Calculated properties

Formula  Space group  Case  experiment  Method  Remark  Result
ScSbMn2O6  R3  -  a = 5.342, c = 14.06 Å (powder, 300 K, combined neutron and X-ray Rietveld refinement)  r2SCAN meta-GGA  not the ground state  D_calc 5.349 g/cm^3; average nearest-neighbor distance 2.019 angstrom; a 5.341 angstrom; lattice parameter c 14.04 angstrom; average distance from the Mn site to its 6 nearest neighbors 2.231 angstrom
KAgCu2Br4  I222  -  -  r2SCAN meta-GGA  -  D_calc 4.313 g/cm^3; average nearest-neighbor distance 2.475 angstrom; a 7.027 angstrom; cell parameter along the b axis 7.944 angstrom; average distance from the Ag site to its 4 nearest neighbors 2.728 angstrom
ordered W0.5Mo0.5Se2  R3m  -  -  r2SCAN+rVV10  -  D_calc 7.972 g/cm^3; average nearest-neighbor distance 2.529 angstrom; a 3.305 angstrom; lattice parameter c 39.35 angstrom; average distance from the Se site to its 3 nearest neighbors 2.529 angstrom
Ni5Ge  P2/m  -  -  r2SCAN meta-GGA  -  D_calc 9.305 g/cm^3; average nearest-neighbor distance 2.468 angstrom; average bond length from Ge to its 12 closest atoms 2.491 angstrom
AlVO4  F-43m  +1% biaxial strain in the (001) plane  -  HSE06 hybrid DFT  -  D_calc 1.886 g/cm^3; average nearest-neighbor distance 1.698 angstrom; shortest V–neighbor distance in the first coordination shell 1.688 angstrom; first-shell V bond distance (max.) 1.688 angstrom; ε_⊥ (normal to the (001) plane) -1.517 %
AuCuSc2Te4  I-42m  -  -  r2SCAN meta-GGA  -  D_calc 5.642 g/cm^3; average nearest-neighbor distance 2.670 angstrom; a 6.377 angstrom; lattice parameter c 12.46 angstrom; average distance from the Sc site to its 4 nearest neighbors 2.801 angstrom
TiGeSi  C2/m  -  -  r2SCAN meta-GGA  -  D_calc 5.495 g/cm^3; average nearest-neighbor distance 2.679 angstrom; a 9.217 angstrom; cell parameter along the b axis 3.032 angstrom; lattice parameter c 6.932 angstrom; angle β between the conventional lattice vectors a and c 112.0 °
Sc2HfO  Cmmm  -  -  r2SCAN meta-GGA  -  D_calc 6.842 g/cm^3; average nearest-neighbor distance 2.220 angstrom; lattice parameter c 3.191 angstrom
Cu2ZnCl4  I-42m  -  -  r2SCAN meta-GGA  -  D_calc 3.665 g/cm^3; average nearest-neighbor distance 2.291 angstrom; a 5.368 angstrom; lattice parameter c 10.51 angstrom; average distance from the Cl site to its 3 nearest neighbors 2.306 angstrom
Mn3Ag3O4  R-3m  -  -  r2SCAN meta-GGA  not the ground state  D_calc 5.562 g/cm^3; average nearest-neighbor distance 1.980 angstrom; a 6.260 angstrom; lattice parameter c 14.58 angstrom; average distance from the Mn site to its 2 nearest neighbors 1.893 angstrom
Cs2NaAlH6  Fm-3m  -  -  r2SCAN meta-GGA  -  D_calc 3.372 g/cm^3; average nearest-neighbor distance 2.115 angstrom; a 8.591 angstrom; average distance from the Al site to its 6 nearest neighbors 1.790 angstrom
ordered LiNaS0.5Te0.5  P4mm  -  -  r2SCAN meta-GGA  -  D_calc 2.659 g/cm^3; average nearest-neighbor distance 2.596 angstrom; a 4.352 angstrom; lattice parameter c 7.238 angstrom; Li-site bond distance averaged over the first neighbor shell 3.327 angstrom